Computed values

Task: estimate the r2SCAN+U result for perovskite gadolinium orthochromite (remark: the magnetic order is undecided).
Answer: magnetic moment 0.00 Bohr magnetons per atom

Task: estimate the a test of r2SCAN+U's magnetic order (no splitting calculated) result for Li5Cu2Fe5O12 (No. 5) (remark: not an altermagnet).
Answer: mean AM spin splitting at the HSE06 level 0.000 eV

Q: What does HSE06 give for half-Heusler ZrPtSn?
A: The cell volume per atom is 21.4 Å3/atom.

Task: estimate the r2SCAN+rVV10 result for Ba3In2WO9 (P-3m1).
Answer: cell volume per atom 14.3 Å3/atom

Q: What does r2SCAN give for LaMg4Ni2 (No. 136)?
A: The bulk modulus K is 56 GPa.

Task: estimate the r2SCAN result for Ti5NbC6 (No. 12).
Answer: E_f -0.95 eV/atom

Task: estimate the r2SCAN result for wurtzite-derived Mg2SbN3.
Answer: energy released on O2 uptake 8.71 eV per molecule and first-step O2 uptake by mass 15.1 %

Q: What does r2SCAN give for Ti2Si2O7 (No. 12)?
A: The cell volume per atom is 11.0 Å3/atom.

Q: What does r2SCAN give for CeCrGe3 (No. 194)?
A: The largest atomic magnetic moment is 2.73 Bohr magnetons, the magnetisation μ_0M is 0.00 T, the abs((N_↑ − N_↓)/(N_↑ + N_↓)) at E_F is 0.00 % and the energy of the lowest non-ferromagnetic order relative to the ferromagnetic state is -28 meV per magnetic atom.

Task: estimate the r2SCAN+DMFT at 600 K with a fixed double counting result for Re2Be (No. 140).
Answer: magnetic-ion contribution to the states at the poorer edge of the DMFT gap (0 if there is no gap or a wide band sets it) 0.00 %

Task: estimate the r2SCAN result for Cs2SiH6 (No. 225).
Answer: magnetic moment 0.00 Bohr magnetons per atom

Q: What does r2SCAN give for Mn2RuAl (No. 216)?
A: The bulk modulus K is 147 GPa.

Q: What does r2SCAN+U give for ZnCrF5 (No. 15)?
A: The magnetic moment is 0.00 Bohr magnetons per atom.

Task: estimate the HSE06 result for chalcopyrite-type CuPN2.
Answer: calculated minimum direct energy gap 3.64 eV

Q: What does r2SCAN+U give for La3Mo14O30 (No. 1)?
A: The G is 55 GPa and the E is 144 GPa.

Q: What does r2SCAN give for KNa3Mg4F12 (No. 6)?
A: The E_f is -3.51 eV/atom.

Q: What does r2SCAN+U give for MnVO4 (No. 63)?
A: The G is 41 GPa and the E is 109 GPa.

Task: estimate the r2SCAN result for CaSnO3 (R-3).
Answer: magnetic moment 0.00 Bohr magnetons per atom

Q: What does r2SCAN+U+rVV10 give for Ca3Mo2O7 (No. 9)?
A: The magnetic moment is 0.00 Bohr magnetons per atom.

Q: What does r2SCAN give for Ti2Ag (No. 139)?
A: The G is 49 GPa and the E is 130 GPa.

Task: estimate the r2SCAN+rVV10 result for a (10-1)-oriented surface of AlSiO3(OH) (No. 14).
Answer: specific surface energy 1.25 J/m²

Q: What does r2SCAN+rVV10 give for NaAsTe2 (C2/c)?
A: The magnetic moment is 0.00 Bohr magnetons per atom.

Q: What does r2SCAN give for the CoPd7(116) surface (No. 139)?
A: The workfunction is 4.95 eV.

Q: What does HSE06 give for monoclinic digallium trisulfide (No. 9)?
A: The E_f is -0.79 eV/atom.
In experiments on it, the formation enthalpy is -516 kJ/mol, or -1.07 eV/atom (298 K, thermochemical tables).